Simulation summary

Task: estimate the HSE result for TiGe<sub>3</sub>O<sub>8</sub> (space group C2/m).
Answer: calculated band gap E<sub>g</sub> 3.53 eV

Task: estimate the HSE06@PBE result for Mo<sub>2</sub>S<sub>3</sub>Se (space group P-3m1) (under biaxial strain of +3% in the (0001) plane, other dimensions fixed).
Answer: calculated band gap E<sub>g</sub> 0.95 eV
In experiments on Mo2S3Se (alloy, P63/mmc), the optical gap is 1.79 eV (1 layer, photoluminescence).

Task: estimate the GGA-PBEsol result for MgO (space group Fm-3m).
Answer: calculated band gap E<sub>g</sub> 4.65 eV
Experimentally, it has a band gap of 7.8 eV (rock-salt, approximate).

Task: estimate the rev-vdW-DF2 result for AlGaBN<sub>3</sub> (space group Cm).
Answer: calculated band gap E<sub>g</sub> 1.51 eV

Q: What does revPBE give for GaSc<sub>3</sub>N<sub>4</sub> (space group R-3m) (+2.25% strain applied along the [11-20] axis)?
A: The calculated band gap E<sub>g</sub> is 0.33 eV.

Q: What does GGA-PBE give for W<sub>3</sub>GePb<sub>5</sub> (space group Fmm2)?
A: The calculated band gap E<sub>g</sub> is 0.00 eV.

Task: estimate the GGA-PBEsol result for GaInSc<sub>2</sub>SiO<sub>8</sub> (space group Cm).
Answer: calculated band gap E<sub>g</sub> 2.93 eV

Task: estimate the HSE result for a sheet of LuNbN2Br2.
Answer: calculated band gap E<sub>g</sub> 1.66 eV

Q: What does HSE06@PBE give for rhombohedral KNbO3 (space group R3m)?
A: The calculated band gap E<sub>g</sub> is 3.99 eV.

Q: What does LDA give for SnZrS<sub>4</sub> (space group P-3m1) (in the unit cell of ZrSnSe<sub>4</sub>)?
A: The calculated band gap E<sub>g</sub> is 0.88 eV.

Q: What does HSE06@PBE give for HfWO5 (space group Pmn21)?
A: The calculated band gap E<sub>g</sub> is 2.59 eV.

Task: estimate the HSE result for alpha-GeSe (space group Pnma).
Answer: calculated band gap E<sub>g</sub> 1.17 eV
In the lab, GeSe (Pnma) shows a band gap of 1.0 eV (single crystal, optical absorption).

Task: estimate the HSE result for MoWSSe<sub>3</sub> (space group P3m1).
Answer: calculated band gap E<sub>g</sub> 1.27 eV

Q: What does GGA-PBEsol give for Mo3Fe3In2 (space group R-3m)?
A: The calculated band gap E<sub>g</sub> is 0.00 eV.

Q: What does optB88-vdW give for MgCrO4 (space group Cmcm) (+1% uniaxial strain along [001])?
A: The calculated band gap E<sub>g</sub> is 2.37 eV.

Q: What does HSE06@PBE give for 8H-SiC (space group P6<sub>3</sub>mc)?
A: The calculated band gap E<sub>g</sub> is 2.69 eV.
In the lab, it shows a band gap of 2.86 eV (8H, indirect, exciton gap).

Q: What does HSE06@PBE give for GeSi3O8 (space group Pmmm) (+2.4% biaxial strain in the (001) plane, other dimensions held)?
A: The calculated band gap E<sub>g</sub> is 5.22 eV.

Q: What does LDA give for VTa<sub>2</sub>N<sub>3</sub> (space group P-6m2)?
A: The calculated band gap E<sub>g</sub> is 0.00 eV.

Q: What does HSE06@PBE give for SnGe<sub>4</sub>SiN<sub>8</sub> (space group Pm) (-2.4% [100] uniaxial strain, lateral dimensions fixed)?
A: The calculated band gap E<sub>g</sub> is 3.48 eV.

Q: What does GGA-PBE give for CrBaSb<sub>2</sub> (space group I4/mmm) (remark: not the ground state)?
A: The calculated band gap E<sub>g</sub> is 0.00 eV.

Task: estimate the GW (G0W0 from PBE) result for rock-salt CaTe.
Answer: calculated band gap E<sub>g</sub> 2.97 eV
Experiment gives CaTe (Fm-3m) an optical gap of 4.1 eV.

Q: What does MS2 give for a 2D sheet of WS<sub>2</sub>?
A: The calculated band gap E<sub>g</sub> is 1.95 eV.

Task: estimate the GGA-PBEsol result for SnZr<sub>3</sub>O<sub>8</sub> (space group Immm).
Answer: calculated band gap E<sub>g</sub> 2.54 eV

Task: estimate the HSE result for SnSi<sub>4</sub> (space group R3m) (+2.4% equibiaxial strain in (0001)).
Answer: calculated band gap E<sub>g</sub> 0.68 eV